Calculated properties

Q: What does r2SCAN+SOC give for Y₂NBi (P4/nmm, #129) ((110) in-plane biaxial strain of +1%)?
A: The volume is 24 Å³ per atom.

Q: What does PBEsol give for ordered Sn₀.₂₅Ge₀.₅Si₀.₂₅O₂ (P4̄, #81)?
A: The shear modulus (Hill average) is 13.55 GPa, the Young's modulus (Hill average) is 34.02 GPa, the elastic constant C11 is 51.76 GPa, the elastic constant C12 is -8.55 GPa and the elastic constant C13 is 20.59 GPa.

Q: What does HSE06 give for Ga₂SbS₄ (I4/m, #87) ((001) in-plane biaxial strain of +0.8%) (remark: doubtful: a missing or small moment may come from starting with too little spin, or none)?
A: The theoretical band gap is 0.0 eV.

Task: estimate the r2SCAN+D3(BJ) result for Y₃Sc₂In₂N₇ (I4/mmm, #139).
Answer: formation energy -1.5 eV per atom

Q: What does MACE-MPA-0 (machine-learned potential) give for CoPdNi2N (P4/mmm)?
A: The elastic constant C44 is 81.49 GPa, the Poisson's ratio (Hill average) is 0.328, the longitudinal speed of sound in a polycrystal is 5.713 km/s, the transverse speed of sound in a polycrystal is 2.888 km/s and the elastic Debye temperature is 436.6 K.

Task: estimate the HSE06 result for 1T-palladium diselenide (sheared by +2.25% between the [0001] and [11̄00] axes).
Answer: theoretical band gap 0.0 eV
Experimentally, unstrained PdSe2 (layered pentagonal, Pbca) has a band gap of 0.5 eV (optical transmission and reflection).

Q: What does PBEsol give for LaRhPb₃ (I4mm, #107)?
A: The lowest optical phonon at the zone centre (negative if imaginary) is 51.06 cm⁻¹.

Task: estimate the LDA result for Ti₅ZnAl₄ (P4/mmm, #123).
Answer: formation energy -0.4 eV per atom

Q: What does HISS give for VSeBr (P2₁/m, #11) (pressure: 6 GPa)?
A: The largest spin moment on one atom is 2.069 μB.

Q: What does LDA give for gold (Au) ((111) in-plane biaxial strain of +1.5%)?
A: The density of states within about 0.2 eV of the Fermi level is 0.282 states/eV per atom, the mean Fermi velocity is 13.46 10⁵ m/s, the Drude plasma energy (mean over directions) is 8.969 eV, the Drude plasma energy (in the basal plane) is 8.939 eV, the Drude plasma energy (along c) is 9.029 eV and the resistivity times mean free path, ρλ (mean over directions) is 8.337 10⁻¹⁶ Ω m².
Experiment gives unstrained Au (Fm-3m) a plasma energy of 9.1 eV (Drude plasma energy), a plasma energy of 8.7 eV and a plasma energy of 8.6 eV (Drude fit to optical data).

Task: estimate the PET-OMAD-S (machine-learned potential) result for SnPb₅S₂Te₄ (Cm, #8) (remark: without LO-TO splitting).
Answer: highest zone-center phonon 175 cm⁻¹

Task: estimate the PET-MAD-S 1.6 (machine-learned potential) result for ScZn₂ (Cmmm, #65).
Answer: volume 17 Å³ per atom

Task: estimate the r2SCAN result for BaAlSnH (P3m1, #156) (fixed SrAlSnH cell).
Answer: mean distance to the nearest neighbour 2.177 Å and mean distance from the Ba site to its 3 nearest neighbours 2.648 Å

Task: estimate the MACE-MPA-0 (machine-learned potential) result for CrMn₂Pd (Fm3̄m, #225).
Answer: volume 14 Å³ per atom

Task: estimate the r2SCAN result for TaMo₃ (Fm3̄m, #225).
Answer: formation energy -0.1 eV per atom

Task: estimate the r2SCAN result for CsKCaBrI₃ (Imm2, #44) (remark: without LO-TO splitting).
Answer: highest zone-center phonon 221 cm⁻¹

Task: estimate the HSE06 result for ordered Mg₀.₄Hg₀.₂Zn₀.₄S (I4̄m2, #119) (pressure: 1.5 GPa).
Answer: theoretical smallest direct gap 2.632 eV

Task: estimate the PBEsol result for NiGeO₃ (R3c, #161) (fixed NiSnO₃ cell).
Answer: density of states within about 0.2 eV of the Fermi level 0.157 states/eV per atom, spin polarisation near the Fermi level 78.55 % and largest spin moment on one atom 1.565 μB

Q: What does PET-MAD-S 1.6 (machine-learned potential) give for SbGa₃N₂As₂ (P3m1, #156) (remark: doubtful: this method may have relaxed the cell to another structure than the given one; without LO-TO splitting)?
A: The highest zone-center phonon is 623 cm⁻¹.

Q: What does r2SCAN give for CaMgAu₂ (P4/mmm, #123)?
A: The lattice constant a is 3.449 Å, the lattice constant c is 6.894 Å, the density is 9.278 g/cm³, the mean distance to the nearest neighbour is 2.926 Å and the mean distance from Ca to its 14 nearest neighbours is 3.264 Å.

Task: estimate the mTASK result for TiAuIn (F4̄3m, #216).
Answer: theoretical band gap 0.7 eV

Task: estimate the HSE06+D3(BJ) result for LuBrI₂ (P2₁/m, #11) ((010) in-plane biaxial strain of -0.75%).
Answer: theoretical smallest direct gap 3.326 eV, energy relative to the unstrained cell 0.348 meV/atom and mean in-plane stress, positive in tension -0.221 GPa

Task: estimate the rVV10 result for Y₃Si₂ (R3̄m, #166) (remark: without LO-TO splitting).
Answer: highest zone-center phonon 280 cm⁻¹

Q: What does r2SCAN give for GeSiN₂O (Cm, #8) ((001) in-plane biaxial strain of +1.5%)?
A: The lattice constant a is 10.33 Å, the lattice constant b is 3.023 Å, the lattice constant c is 4.747 Å, the density is 3.666 g/cm³, the mean distance to the nearest neighbour is 1.702 Å and the shortest distance from N to its first shell of neighbours is 1.734 Å.